Compound; Space group; Case; Functional; Remark; Calculated Eg^dir [eV]; experiment
AgCuSe (silver copper selenide); Cmcm, No. 63; +3.6% shear strain between [001] and [100]; PBEsol0; -; 1.304; -
MoSSe; P-6m2; +2% biaxial strain in the (0001) plane; GFN1-xTB (tight binding); doubtful: it relaxed to a cell whose proportions differ from the given one's by over 8%; 0.408; -
normal spinel Mg2TiO4; Fd-3m, No. 227; -; AM05; -; 4.558; -
Zn2SeTe; P-4m2; -; PBE; -; 0.858; ZnSe0.5Te0.5 (alloy, F-43m): band gap 2.12 eV
CaMg2Sb2; P-3m1; on the lattice of CaMg2Bi2; HSE06@PBE; -; 1.823; -
2H-SiC; P63mc; -; optB88-vdW; -; 4.025; SiC (3C, F-43m): smallest direct gap 5.8 eV (X5v-X1c critical point transition, assigned with band calculation, reflectivity)
BaAg2SnSe4 (barium silver tin selenide); I222, No. 23; +3% uniaxial strain along [001], other dimensions held; r2SCAN+rVV10; -; 0.713; -
SnMgO2 (tin magnesium oxide); P4mm, No. 99; -; HSE06; -; 2.862; -
Zr3S2Se4; P-3m1, No. 164; -; HSE06; -; 1.591; -
SnHfS4 (tin hafnium sulfide); -; 2D sheet, on the lattice of SnPtS4; optB88-vdW; -; 1.003; -
ordered NaTa0.5Nb0.5O3; Pmm2, No. 25; at 6 GPa; HSE06@PBE; -; 4.088; -
CaPdF6 (calcium palladium fluoride); R-3, No. 148; -3% biaxial strain in the (0001) plane; GLLB-SC; -; 3.942; -
BeTe (beryllium telluride); F-43m, No. 216; -; PBE0@PBE; -; 5.149; smallest direct gap 4.2 eV
CsPbCl2Br perovskite; P4/mmm, No. 123; -3% uniaxial strain along [100], other dimensions held; PBEsol; -; 1.303; unstrained CsPbCl2Br (alloy, Pnma): band gap 2.88 eV
ordered Ge1.5Si1.5N4; C2, No. 5; -3% uniaxial strain along [001], other dimensions held; HSE06@PBE; -; 4.837; -
K2PtC2; P-3m1; -; GW (G0W0 from PBE); -; 1.386; -